[DFT (r2SCAN)] ScSb5Te9 [P3m1, no. 156]: calculated VBM–CBM gap = 0.42 eV
[B1WC] ScY2GaN4 [Cmmm, no. 65], lattice parameters set to ScIn2GaN4 values: calculated VBM–CBM gap = 1.33 eV
[hybrid DFT (HSE06)] Pb4SnSe3Te2 [R3m, no. 160], (11-20)-plane biaxial strain: +1.5% (remark: doubtful: the cells may differ in a second way, such as a distortion that only some of them made, so their differences needn't come from the stated change): calculated VBM–CBM gap = 0.84 eV
[DFT-LDA] InGa7Se7S [P3m1, no. 156], at 1.5 GPa: calculated VBM–CBM gap = 0.70 eV
[hybrid DFT (HSE06)] Nb4Mo3Ni2 [P-3m1], -1.5% uniaxial strain along [1-100]: calculated VBM–CBM gap = 0.00 eV
[hybrid DFT (HSE06)] Co3PdPt2 [Amm2], spins ferromagnetic: calculated VBM–CBM gap = 0.00 eV
[DFT (PBEsol)] TiV2NiSi2 [R-3m, no. 166], (0001)-plane biaxial strain: -4.5%: calculated VBM–CBM gap = 0.00 eV
[DFT-LDA] SnTe2 [P63mc], -3% biaxial strain in the (0001) plane (remark: doubtful: it relaxed to a cell whose proportions differ from the given one's by over 8%): calculated VBM–CBM gap = 0.00 eV
[hybrid DFT (HSE06)] InAu2Sb [P4/mmm], +1% uniaxial strain along [100], other dimensions held: calculated VBM–CBM gap = 0.00 eV
[hybrid DFT (HSE06)] Sc4N2Te3 [Pnma, no. 62], uniaxial strain ε = -3% along [100]: calculated VBM–CBM gap = 1.75 eV
[GW (G₀W₀@r2SCAN)] Pb2SeTe [R-3m]: calculated VBM–CBM gap = 0.99 eV [expt.: PbSe0.5Te0.5 (alloy, Fm-3m): band gap 0.3 eV (300 K, optical gap)]
[hybrid DFT (HSE06)] Co4Pt5Cu [P4/mmm, no. 123], (001)-plane biaxial strain: +2%: calculated VBM–CBM gap = 0.00 eV
[DFT (r2SCAN)] LaZnAl2Ga [I4mm, no. 107]: calculated VBM–CBM gap = 0.00 eV
[hybrid DFT (HSE06)] Bi2Sc2O [P4/mmm, no. 123], at 8 GPa: calculated VBM–CBM gap = 0.00 eV
[hybrid DFT (HSE06)] Ag4ScGaB2S8 [C2, no. 5]: calculated VBM–CBM gap = 2.77 eV
[hybrid DFT (HSE06)] K2ScInO4 [P-6m2, no. 187], biaxially strained by +2% in the (0001) plane, cell otherwise fixed: calculated VBM–CBM gap = 3.72 eV